First-principles data

Formula & Symmetry & System & Method & Result & experiment \\
\hline
rutile MgF2 & - & - & DFT-PBE & volume per atom 11 Å^3/atom & volume = 10.73 Å³/atom (diffraction) \\
ordered Ga0.5Sc0.5N & #160 & on the lattice of GaAlN2 & DFT-PBEsol & calculated band gap Eg 3.1 eV & - \\